Simulation summary

[PET-OMat-S (machine-learned potential)] monoclinic PbSi5 (C2/m): V/N = 23 A^3/atom
[MACE-MPA-0+D3(BJ) (machine-learned potential)] orthorhombic MgO2Sn (Pmm2), Pmm2 site ordering, fraction of unlike pairs = 67% (remark: doubtful: it relaxed to a cell whose proportions differ from the given one's by over 8%): V/N = 16 A^3/atom
[PBEsol] tetragonal BiKNb2O6 (I-42m): V/N = 13 A^3/atom
[PBE] trigonal Ge2SiSn (P3m1), (0001) in-plane biaxial strain of -1.6%: V/N = 25 A^3/atom
[r2SCAN] tetragonal LaOPZn (P4/nmm): V/N = 18 A^3/atom
[LDA] tetragonal As3Ga5P2 (I-4m2), (001) in-plane biaxial strain of -1.6%: V/N = 21 A^3/atom
[PBE+D3(BJ)] trigonal Ag2S4WZr (P3m1), under 0.5 GPa: V/N = 18 A^3/atom
[LDA] tetragonal Pb2SeTe (P4/mmm), under 1.5 GPa: V/N = 29 A^3/atom
[PBE+D3(BJ)] hexagonal SSeV (P-6m2): V/N = 18 A^3/atom
[PBEsol] orthorhombic CuNa2P (Cmcm): V/N = 19 A^3/atom; vs expt.: volume 20.05 Å³/atom (diffraction)
[CHGNet 0.3.0 (machine-learned potential)] cubic F6O4PbZr3 (Fm-3m), (001) in-plane biaxial strain of +1.5%: V/N = 12 A^3/atom
[PBE+D3(BJ)] trigonal S2Se2SnTa (P3m1): V/N = 22 A^3/atom
[PBE] rhombohedral AlInSb2 (R3m), under 1 GPa: V/N = 32 A^3/atom
[MACE-MPA-0 (machine-learned potential)] tetragonal O9SrTa2Y2 (I4/mmm), under 4 GPa: V/N = 13 A^3/atom
[PBEsol] SrPd2AsBi (I4mm): V/N = 22 A^3/atom
[LDA] orthorhombic AlN4Sc3 (Cmmm): V/N = 10 A^3/atom
[rev-vdW-DF2] trigonal HfSSe (P3m1): V/N = 23 A^3/atom
[MACE-MPA-0 (machine-learned potential)] LaLuO3 (P3m1): V/N = 15 A^3/atom
[r2SCAN] orthorhombic O3SrTi (Amm2): V/N = 12 A^3/atom; vs expt.: O3SrTi (Pm-3m): volume 11.85 Å³/atom (diffraction)
[PBE] tetragonal Li2S4SnZn (I-42m), uniaxial [100] strain of +1.5%: V/N = 22 A^3/atom
[r2SCAN+rVV10] B2 AlRu (Pm-3m), uniaxial [001] strain of +0.8%: V/N = 13 A^3/atom; vs expt.: unstrained AlRu (Pm-3m): volume 13.39 Å³/atom (diffraction)
[SCAN] paraelectric LiNbO3 (R-3c), +3% uniaxial strain along [1-100]: V/N = 11 A^3/atom; vs expt.: unstrained LiNbO3 (R-3c): volume 10.29 Å³/atom (diffraction)
[revTPSS] zinc-blende GaAs (F-43m): V/N = 23 A^3/atom; vs expt.: volume 22.59 Å³/atom (diffraction)
[PET-MAD-S 1.6 (machine-learned potential)] hexagonal AsNiPd (P-62m): V/N = 14 A^3/atom
[SevenNet-0 (machine-learned potential)] IrSb3 (Im-3), -1.6% uniaxial strain along [111]: V/N = 26 A^3/atom; vs expt.: unstrained IrSb3 (Im-3): volume 24.76 Å³/atom (diffraction)
[MEAM (force field)] gamma AlTi, (100) in-plane biaxial strain of +2.4%: V/N = 17 A^3/atom
[PET-OMat-S+D3(BJ) (machine-learned potential)] monoclinic Cd3PbSe4 (Cm), (100) in-plane biaxial strain of +2.4%: V/N = 30 A^3/atom
[LDA] cubic Li2Mg (Fd-3m): V/N = 18 A^3/atom
[PBE+D3(BJ)] trigonal MoNbS2Se2 (P3m1): V/N = 19 A^3/atom
[RPBE] trigonal As2Ga3Sb (P3m1): V/N = 27 A^3/atom
[PBE] MnP-type AsCo: V/N = 13 A^3/atom; vs expt.: volume 13.52 Å³/atom (diffraction)
[LDA] inverse spinel Cd2O4Sn (Imma): V/N = 14 A^3/atom; vs expt.: Cd2O4Sn (Pbam): volume 12.51 Å³/atom (diffraction)